* potassium bromide (KBr) (space group Fm-3m, cubic), fixed KI cell: PBE Poisson's ratio (Hill average) 0.137, longitudinal speed of sound in a polycrystal 2.125 km/s, transverse speed of sound in a polycrystal 1.379 km/s, elastic Debye temperature 125.4 K; vs measured: unstrained KBr (Fm-3m): longitudinal speed of sound = 3.075 km/s (isotropic speed), transverse speed of sound = 1.695 km/s (isotropic speed), Debye temperature = 180 K (calorimetric, fit at T near theta/2); unstrained KBr (rock salt, Fm-3m): Poisson's ratio = 0.275 (300 K, Hill average of single-crystal constants, ultrasonic pulse)
* ordered In0.5Ga0.5S (space group P-6m2, hexagonal), uniaxially strained by +1.5% along [0001]: HSE06@PBE calculated band gap 1.92 eV
* Na2NbBiO6 (space group R-3, rhombohedral): PBEsol formation energy -1.88 eV per atom
* ordered Hf0.25Ti0.75N (space group C2/m, monoclinic), -1% biaxial strain parallel to (100): r²SCAN density of states within about 0.2 eV of the Fermi level 0.399 states/eV per atom, energy relative to the unstrained cell 3.599 meV/atom, mean in-plane stress, positive in tension -5.546 GPa
* HfZr2CN2 (space group P3m1), -3% biaxial strain in the (11-20) plane: PET-OMAD-S (machine-learned potential) energy relative to the unstrained cell 34.17 meV/atom, mean in-plane stress, positive in tension -16.13 GPa
* bismuth triiodide (BiI3), sheet: LAK ionization energy 6.83 eV
* chromium sulfide bromide (CrSBr) (space group Pmmn, orthorhombic), external pressure of 6 GPa: vdW-DF-cx largest spin moment on one atom 2.810 μB; vs measured: CrSBr (orthorhombic FeOCl-type, Pmmn) at ambient pressure: ordered moment = 3.09 μB (for Cr, 1.8 K, neutron powder diffraction)
* ordered W0.5Mo0.5Co3 (space group P-6m2, hexagonal): PET-OMat-S (machine-learned potential) volume 11.5 Å³ per atom